Co₄GeSi₃ (R3), -0.5% isotropic strain within the (0001) plane by GFN1-xTB (tight binding) => energy relative to the unstrained cell 0.448 meV/atom, mean in-plane stress, positive in tension -1.306 GPa
HfPtSi (F4̄3m) by hybrid DFT (HSE06) => calculated band gap 1.67 eV
K₅SeCl₃ (P6̄2m) by PW91 => calculated band gap 0.77 eV
Cr₂OSCl₂ (Pmm2) by r²SCAN+rVV10 => volume 18.1 Å³/atom
AlNbO4 (P21/c), at 6 GPa by DFT-PBEsol => volume 9.2 Å³/atom
KLaTi2O6 (P4/mmm), +2.4% biaxial strain in the (001) plane by DFT-PBEsol => mean electronic relative permittivity 6.523, long-wavelength refractive index (mean over directions) 2.554
FePtPdNi (Pmmm) by DFT-PBE => density of states within about 0.2 eV of the Fermi level 0.876 states/eV per atom, mean Fermi velocity 3.083 10⁵ m/s, spin polarisation near the Fermi level -56.41 %, largest spin moment on one atom 3.185 μB
Sr₂Co₂O₅ (Cc) by DFT (r2SCAN) => largest spin moment on one atom 2.850 μB [experiment: SrCoO2.5 (Ima2): ordered moment = 3.12 μB (for Co, give or take 0.13, the larger of two, on the octahedral site, at 10 K, by neutron diffraction, on a powder)]
Ba3Ti2SnO9 (Cmmm), -1.2% uniaxial strain along [100] by DFT (r2SCAN) => volume 13.1 Å³/atom
Li2AlGa2As (P3m1) by DFT-PBEsol => density of states within about 0.2 eV of the Fermi level 0.205 states/eV per atom
CsSnI₂Br perovskite (P4/mmm) by SCAN => calculated band gap 0.37 eV [experiment: CsSnI2Br (phase not stated): optical gap = 1.37 eV (Tauc plot)]
AlAg (Pm3̄m) by DFT-PBEsol => density 6.914 g/cm³, mean distance to the nearest neighbour 2.760 Å, lattice constant a 3.188 Å, mean distance from the Ag site to its 8 nearest neighbours 2.760 Å
RhCo (R3̄m), pressurized to 1.5 GPa by DFT-PBEsol => lattice constant a 2.602 Å, lattice constant c 12.48 Å, density 11.01 g/cm³, mean distance to the nearest neighbour 2.566 Å, shortest distance from Rh to its first shell of neighbours 2.566 Å, longest distance from Rh to its first shell of neighbours 2.602 Å
La₄LuSc₃O₁₂ (P1̄), shear strain of +3% between the [010] and [100] directions by DFT (r2SCAN) => calculated smallest direct gap 4.355 eV
CoAg (P2/m) by EAM (force field) => volume 14.3 Å³/atom
TmAg2In (Fm-3m) by DFT-PBE => density of states within about 0.2 eV of the Fermi level 3.380 states/eV per atom, mean Fermi velocity 1.020 10⁵ m/s, spin polarisation near the Fermi level -86.10 %, largest spin moment on one atom 1.343 μB
MgCdSSe (P3m1), +2.4% isotropic strain within the (101̄0) plane by PET-OMAD-S (machine-learned potential) => energy relative to the unstrained cell 6.264 meV/atom, mean in-plane stress, positive in tension 1.680 GPa
FeCoNi (Imm2), under uniaxial strain of -1% in the [100] direction by DFT-PBEsol => volume 10.6 Å³/atom
Bi₂Sb₂SeTe₅, two-dimensional structure by hybrid DFT (HSE06) (remark: doubtful) => ionization potential 5.35 eV
boron antimonide (BSb) (F4̄3m) by DFT (r2SCAN) => Poisson's ratio (Hill average) 0.164, Vickers hardness (empirical estimate) 13.73 GPa, longitudinal speed of sound in a polycrystal 6.109 km/s, transverse speed of sound in a polycrystal 3.874 km/s, elastic Debye temperature 482.6 K
SiO2 (P6222), -3% biaxial strain in the (10-10) plane by DFT-PBE (remark: doubtful) => hole mass (harmonic mean over directions) 2.566 m_e
CaLaTi₂O₆ (Fm3̄m), pressurized to 6 GPa by DFT-PBE => lattice constant a 7.769 Å, density 5.250 g/cm³, mean distance to the nearest neighbour 2.103 Å, shortest distance from O to its first shell of neighbours 1.942 Å, longest distance from O to its first shell of neighbours 1.942 Å, change in volume -3.060 %
GeSi₉ (R3m), +3% isotropic strain within the (0001) plane by DFT (LDA) => strain normal to the (0001) plane -1.236 %
LaPt₂GeSi (Pmm2) by PET-MAD-S 1.6 (machine-learned potential) => shear modulus (Hill average) 38.62 GPa, Young's modulus (Hill average) 104.7 GPa
Ga₂TeSe, two-dimensional structure by WC => calculated smallest direct gap 1.217 eV
barium zinc oxysulfide (BaZnOS) (Cmcm), +3.6% biaxial strain in (100), no Poisson relaxation by PBE0@PBE => calculated smallest direct gap 4.295 eV
Si₃GeO₈ (C2/m) by MS2 => electron effective mass 0.43 m_e
magnesium metagermanate (MgGeO₃) (R32) by MACE-MPA-0 (machine-learned potential) => elastic constant C44 90.81 GPa, Poisson's ratio (Hill average) 0.264, longitudinal speed of sound in a polycrystal 7.746 km/s, transverse speed of sound in a polycrystal 4.389 km/s, elastic Debye temperature 674.0 K [experiment: MgGeO3 (ilmenite structure, R-3): longitudinal speed of sound = 7.97 km/s (polycrystal), transverse speed of sound = 4.21 km/s (polycrystal)]
baddeleyite-type hafnium oxide, -3% isotropic strain within the (010) plane by WC => electron effective mass 1.07 m_e
Sn₅STe₄ (I4/mmm), pressurized to 1.5 GPa by HSEsol (remark: doubtful: the step to a band edge, which was taken from another method's bands, may not hold here) => calculated band gap 0.00 eV
CaSc₂TiO₆ (Imm2) by MACE-MPA-0+D3(BJ) (machine-learned potential) => formation energy -3.44 eV/atom
Cu₂GaScO₄ (P3̄m1) by MACE-MPA-0 (machine-learned potential) => shear modulus (Hill average) 45.51 GPa, Young's modulus (Hill average) 122.3 GPa, elastic constant C11 184.9 GPa, elastic constant C12 76.52 GPa, elastic constant C13 89.39 GPa, elastic constant C33 347.1 GPa